r²SCAN+SOC run on CN₂Nb₂W₂ (P1) (remark: doubtful: it includes the strain energy of another functional's geometry) finished: enthalpy of formation = -0.51 eV/atom
PET-MAD-S 1.6 (machine-learned potential) run on AlIn₅Sb₆ (C222) finished: enthalpy of formation = -0.24 eV/atom
PET-OMat-S (machine-learned potential) run on HfFe4Zr (F-43m) finished: enthalpy of formation = -0.30 eV/atom
TM run on NbRb₃Se₂Te₂ (Fmm2) (remark: doubtful: it includes the strain energy of another functional's geometry) finished: enthalpy of formation = -0.97 eV/atom
rMS-RPBEl run on P₂SSeTe (C2/m) (remark: doubtful: it includes the strain energy of another functional's geometry) finished: enthalpy of formation = 0.19 eV/atom
HSE06 run on LiHgBi (Cmcm) (remark: doubtful: it includes the strain energy of another functional's geometry) finished: enthalpy of formation = -0.20 eV/atom
rev-vdW-DF2 run on Pt₂Se₃Te₃V (Cm) finished: enthalpy of formation = -0.33 eV/atom
optB88-vdW run on Cu₂InRh (Pmm2) (remark: doubtful: it includes the strain energy of another functional's geometry) finished: enthalpy of formation = 0.03 eV/atom
r2SCAN run on B₃KS₅ (P1) finished: enthalpy of formation = -0.76 eV/atom
optB88-vdW run on MgPb₂Sn₂Te₅ (R3m) (remark: doubtful: it includes the strain energy of another functional's geometry) finished: enthalpy of formation = -0.49 eV/atom
PET-OMAD-S (machine-learned potential) run on ordered K₂CuAs₀.₅Sb₀.₅ (Amm2) finished: enthalpy of formation = -0.30 eV/atom
PET-MAD-S 1.6 (machine-learned potential) run on Na2MgHgF6 (R3), R3 order with 46% unlike pairs finished: enthalpy of formation = -2.81 eV/atom
BEEF-vdW run on NiPt₂Zr (I4/mmm) finished: enthalpy of formation = -0.82 eV/atom
PBEsol run on Pb₆SSe₂Te₃ (C2/m) finished: enthalpy of formation = -0.45 eV/atom
r2SCAN run on CoIrRu₄Si₂ (P4̄m2) finished: enthalpy of formation = -0.03 eV/atom
r2SCAN run on NiRu₄V₅ (P4/mmm) finished: enthalpy of formation = -0.24 eV/atom
PET-OMAD-S (machine-learned potential) run on ordered ZnSi₀.₂₅Ge₀.₇₅As₂ (C2) finished: enthalpy of formation = -0.10 eV/atom
r2SCAN run on Eu₃Se₂Sn₂Te₃ (C2/m) (remark: doubtful: it includes the strain energy of another functional's geometry) finished: enthalpy of formation = -1.37 eV/atom
BEEF-vdW run on CuY (Cmcm) finished: enthalpy of formation = -0.26 eV/atom [experiment: CuY (Pm-3m): formation enthalpy -39 kJ/mol]
LDA run on CdPb₂S₄Sn (Pmm2) (remark: doubtful: it includes the strain energy of another functional's geometry) finished: enthalpy of formation = -0.55 eV/atom
PBEsol run on Np2Rh2Sn (P4/mbm) finished: enthalpy of formation = -0.19 eV/atom
r²SCAN-L run on Au₂CdGeS₄ (Pmn2₁) (remark: doubtful: it includes the strain energy of another functional's geometry) finished: enthalpy of formation = -0.31 eV/atom
r2SCAN run on AuGaNiPd (Pmmm) finished: enthalpy of formation = -0.29 eV/atom
LDA run on Ca2TaO4 (I4/mmm) finished: enthalpy of formation = -3.31 eV/atom